## GaAl2B2N5 [Cm, no. 8], strained +3.6% in shear between [001] and [010]
hybrid DFT (HSE06) results
remark: without LO-TO splitting
highest zone-center phonon frequency: 1030 cm⁻¹

## La2N [P-3m1, no. 164]
hybrid DFT (HSE06) results
remark: without LO-TO splitting
highest zone-center phonon frequency: 344 cm⁻¹

## Ti4CP2N [P-3m1]
DFT (PBEsol) results
remark: without LO-TO splitting
highest zone-center phonon frequency: 602 cm⁻¹

## AgSn [P21/m]
hybrid DFT (HSE06) results
remark: without LO-TO splitting
highest zone-center phonon frequency: 142 cm⁻¹

## ScNbP2 [R-3m, no. 166], lattice fixed to that of ScZrP2
DFT (PBEsol) results
remark: without LO-TO splitting
highest zone-center phonon frequency: 338 cm⁻¹

## actinium oxide [P-3m1, no. 164], at 12 GPa
hybrid DFT (HSE06) results
remark: without LO-TO splitting
highest zone-center phonon frequency: 455 cm⁻¹

## In4GeSb2Se [I-42m], on the lattice of In4GeSb2Te
DFT (r2SCAN) results
remark: without LO-TO splitting
highest zone-center phonon frequency: 209 cm⁻¹

## 1T-palladium diselenide, at 20 GPa
hybrid DFT (HSE06) results
remark: without LO-TO splitting
highest zone-center phonon frequency: 275 cm⁻¹
measured: PdSe2 (orthorhombic puckered pentagonal layered, Pbca) at ambient pressure: highest zone-centre phonon 271.5 cm⁻¹ (300 K, Raman)

## HfTi2Te6 [P-31m, no. 162]
r2SCAN+D3(BJ) results
remark: without LO-TO splitting
highest zone-center phonon frequency: 251 cm⁻¹

## beta-selenium dioxide, (001) in-plane biaxial strain of -0.8%
HSE06+D3(BJ) results
remark: without LO-TO splitting
highest zone-center phonon frequency: 962 cm⁻¹

## Rb2AgAlBr6 [Fm-3m, no. 225], lattice fixed to that of Rb2AgAlCl6
DFT (PBEsol) results
remark: without LO-TO splitting
highest zone-center phonon frequency: 356 cm⁻¹

## PbSiN2 [I-42d, no. 122], lattice fixed to that of CaSiN2
PET-MAD-S 1.6 (machine-learned potential) results
remark: without LO-TO splitting
highest zone-center phonon frequency: 1086 cm⁻¹

## CaCdHgF6 [Imm2, no. 44]
DFT (PBEsol) results
remark: without LO-TO splitting
highest zone-center phonon frequency: 369 cm⁻¹

## In3Ga2AlP6 [C222, no. 21]
DFT (r2SCAN) results
remark: without LO-TO splitting
highest zone-center phonon frequency: 418 cm⁻¹

## HfNiCuIn [F-43m, no. 216]
PET-OMat-S (machine-learned potential) results
remark: without LO-TO splitting
highest zone-center phonon frequency: 175 cm⁻¹

## Al7NP3As3 [R3m]
PET-OMat-S+D3(BJ) (machine-learned potential) results
remark: without LO-TO splitting
highest zone-center phonon frequency: 696 cm⁻¹

## ordered CdS0.2Te0.8 [R3m, no. 160], ε_[1-100] = +0.8%, uniaxial
Stillinger-Weber (force field) results
remark: without LO-TO splitting
highest zone-center phonon frequency: 330 cm⁻¹

## Co4N [Pm-3m], +3% biaxial strain in the (111) plane, other dimensions held
DFT (PBEsol) results
remark: without LO-TO splitting
highest zone-center phonon frequency: 585 cm⁻¹

## NbOCl2Br [C2/m], at 8 GPa
r2SCAN+D3(BJ) results
remark: without LO-TO splitting
highest zone-center phonon frequency: 458 cm⁻¹

## WCo [Pmma, no. 51]
hybrid DFT (HSE06) results
remark: without LO-TO splitting
highest zone-center phonon frequency: 261 cm⁻¹

## delafossite AgInO2 [R-3m], -2.4% uniaxial strain along [1-100]
hybrid DFT (HSE06) results
remark: without LO-TO splitting
highest zone-center phonon frequency: 621 cm⁻¹
measured: unstrained AgInO2 (3-layer polytype, R-3m): highest zone-centre phonon 614 cm⁻¹ (powder, Raman)

## niobium diarsenide [C2/m, no. 12], (100) in-plane biaxial strain of +1.5%
DFT (r2SCAN) results
remark: without LO-TO splitting
highest zone-center phonon frequency: 281 cm⁻¹
measured: unstrained NbAs2 (monoclinic, C2/m): highest zone-centre phonon 300 cm⁻¹ (single crystal, 10 K, polarized Raman scattering)

## ordered Ta0.4Nb0.6N [P-6m2, no. 187]
PET-OMat-S (machine-learned potential) results
remark: without LO-TO splitting
highest zone-center phonon frequency: 646 cm⁻¹

## ordered BaSr0.5Ca3.5Zn [I4mm, no. 107]
DFT (r2SCAN) results
remark: without LO-TO splitting
highest zone-center phonon frequency: 170 cm⁻¹

## NiCu4 [I4/m, no. 87], lattice fixed to that of PdCu4
EAM (force field) results
remark: without LO-TO splitting
highest zone-center phonon frequency: 217 cm⁻¹

## Ba2CuAg [R3m]
PET-OMat-S (machine-learned potential) results
remark: without LO-TO splitting
highest zone-center phonon frequency: 138 cm⁻¹

## Na2SiS3 [Cmc21, no. 36], lattice fixed to that of Ag2SiS3
DFT (PBEsol) results
remark: without LO-TO splitting
highest zone-center phonon frequency: 650 cm⁻¹

## In2TlAl2Sb5 [Imm2, no. 44]
DFT-LDA results
remark: without LO-TO splitting
highest zone-center phonon frequency: 312 cm⁻¹

## ZrRhNiCu [Pmmm, no. 47]
HSEsol results
remark: without LO-TO splitting
highest zone-center phonon frequency: 247 cm⁻¹

## HfRhP [F-43m, no. 216]
DFT-LDA results
remark: without LO-TO splitting
highest zone-center phonon frequency: 264 cm⁻¹

## WTi2ZrC4 [R3m, no. 160]
MACE-MPA-0 (machine-learned potential) results
remark: without LO-TO splitting
highest zone-center phonon frequency: 676 cm⁻¹

## alpha-copper indium diselenide, at 4 GPa
DFT (r2SCAN) results
remark: without LO-TO splitting
highest zone-center phonon frequency: 232 cm⁻¹
measured: CuInSe2 (I-42d) at ambient pressure: highest zone-centre phonon 212 cm⁻¹ (unpolarised far-infrared reflectivity)